{"compound": "BiRh2", "space_group": "No. 225", "method": "MACE-MPA-0 (machine-learned potential)", "volume [Å³ per atom]": 20}
{"compound": "tetragonal SZO", "space_group": "No. 140", "method": "DFT-PBE", "energy of formation [eV per atom]": -3.3, "experiment": "SrZrO3 (orthorhombic perovskite, Pnma): formation enthalpy -1768 kJ/mol (powder, 298.15 K, emf third-law analysis combined with binary oxide data)"}
{"compound": "RhCuO2", "space_group": "No. 166", "system": "under 6 GPa", "method": "MS2", "remark": "doubtful", "mean Fermi velocity [10⁵ m/s]": 3.483}
{"compound": "NiRu2HfSi4", "space_group": "No. 6", "system": "+1% [001] uniaxial strain", "method": "DFT-r2SCAN", "lattice constant a [Å]": 5.990, "lattice constant b [Å]": 3.068, "lattice constant c [Å]": 6.250, "density [g/cm³]": 7.979, "mean distance to the nearest neighbour [Å]": 2.358, "shortest distance from Ru to its first shell of neighbours [Å]": 2.436}
{"compound": "TiTaNbC3", "space_group": "P3m1", "method": "MACE-MPA-0 (machine-learned potential)", "energy of formation [eV per atom]": -0.7}
{"compound": "Al3GaIn2N6", "space_group": "No. 8", "method": "PET-OMat-S (machine-learned potential)", "remark": "without LO-TO splitting", "top optical phonon [cm⁻¹]": 717}
{"compound": "ordered Hf0.5Ti0.5N", "space_group": "No. 156", "system": "uniaxial strain ∥ [1-100]: +1%, transverse dimensions constant", "method": "DFT-PBEsol", "density of states within about 0.4 eV of the Fermi level [states/eV per atom]": 0.351, "energy relative to the unstrained cell [meV/atom]": 1.524, "uniaxial stress, positive in tension [GPa]": 4.995}
{"compound": "NbTiGe4", "space_group": "No. 22", "system": "(001)-plane biaxial strain: -1.5%", "method": "DFT-PBE", "longest distance from Nb to its first shell of neighbours [Å]": 2.868, "strain normal to the (001) plane [%]": 0.634}
{"compound": "Fe4TaCa", "space_group": "No. 216", "method": "DFT-PBEsol", "net moment [μB per atom]": 1.0}
{"compound": "Ni2PF", "space_group": "R-3m", "method": "rSCAN", "density of states within about 0.2 eV of the Fermi level [states/eV per atom]": 0.298, "mean Fermi velocity [10⁵ m/s]": 2.498}
{"compound": "GdNi2Si3", "space_group": "P6/mmm", "method": "DFT-PBE", "net moment [μB per atom]": 1.1}
{"compound": "B1 ytterbium monotelluride", "method": "RPBE", "volume [Å³ per atom]": 33, "experiment": "volume 32.25 Å³/atom (diffraction)"}
{"compound": "InB2N3", "system": "atomically thin sheet, uniaxial strain εyy = +0.75%, y in-plane and ⊥ shortest lattice vector", "method": "DFT-PBE", "electron affinity [eV]": 2.1}
{"compound": "MnCrB8", "space_group": "No. 12", "system": "(001)-plane biaxial strain: +1%", "method": "MACE-MPA-0 (machine-learned potential)", "energy relative to the unstrained cell [meV/atom]": 2.566, "mean in-plane stress, positive in tension [GPa]": 5.410}
{"compound": "RbCsGe2Cl6", "space_group": "No. 6", "system": "-0.8% [100] uniaxial strain", "method": "DFT-PBEsol", "lattice constant a [Å]": 5.783, "lattice constant b [Å]": 7.040, "lattice constant c [Å]": 7.968, "density [g/cm³]": 3.074, "mean distance to the nearest neighbour [Å]": 2.541, "shortest distance from Ge to its first shell of neighbours [Å]": 2.328}
{"compound": "CuCoAl2", "space_group": "No. 123", "system": "+0.8% [110] uniaxial strain", "method": "DFT (LDA)", "density of states within about 0.2 eV of the Fermi level [states/eV per atom]": 0.497, "mean Fermi velocity [10⁵ m/s]": 4.396, "energy relative to the unstrained cell [meV/atom]": 0.546, "uniaxial stress, positive in tension [GPa]": 1.685}